Task: estimate the r2SCAN meta-GGA result for NbMoPtAl5 (No. 25).
Answer: energy of formation -0.52 eV/atom

Q: What does r²SCAN-L give for NiCu2Sn (No. 123)?
A: The energy of formation is 0.00 eV/atom.
In experiments on NiCu2Sn (alloy, Fm-3m), the formation enthalpy is -0.1461 eV/atom (298 K, tin solution drop calorimetry).

Task: estimate the r²SCAN+D3(BJ) result for CdHg5Se2Te4 (No. 8).
Answer: energy of formation -0.25 eV/atom

Task: estimate the HSE06 hybrid DFT result for Ga2AlN2Sb (No. 8).
Answer: energy of formation -0.31 eV/atom

Task: estimate the PET-OMAD-S (machine-learned potential) result for chalcopyrite MgSiAs2 (I-42d).
Answer: energy of formation -0.28 eV/atom

Q: What does HSE06 hybrid DFT give for In3GaAs2NSb (Cm) (remark: doubtful: it includes the strain energy of another functional's geometry)?
A: The energy of formation is 0.02 eV/atom.

Task: estimate the AM05 result for Zn5CdTe6 (No. 157).
Answer: energy of formation -0.28 eV/atom

Task: estimate the DFT (PBEsol) result for BaZnMgTe3 (No. 63).
Answer: energy of formation -0.85 eV/atom

Q: What does WC give for WVN (P3m1)?
A: The energy of formation is -0.56 eV/atom.

Task: estimate the r2SCAN meta-GGA result for PdIn2SnBi (No. 156).
Answer: energy of formation -0.14 eV/atom

Q: What does PET-OMat-S (machine-learned potential) give for Mo4C (No. 141)?
A: The energy of formation is 0.23 eV/atom.

Q: What does r²SCAN+SOC give for SrAgPdSi2 (I-4m2)?
A: The energy of formation is -0.51 eV/atom.

Q: What does MS-B86bl give for ZrPd2In (No. 225)?
A: The energy of formation is -0.77 eV/atom.

Q: What does HSE06 hybrid DFT give for AgRu2 (No. 140) (remark: doubtful: it includes the strain energy of another functional's geometry)?
A: The energy of formation is 1.00 eV/atom.

Q: What does HSE06 hybrid DFT give for SrY3Zn2 (No. 123) (remark: doubtful: it includes the strain energy of another functional's geometry)?
A: The energy of formation is -0.17 eV/atom.

Task: estimate the DFT (PBEsol) result for GaB3PAs3 (No. 8).
Answer: energy of formation -0.04 eV/atom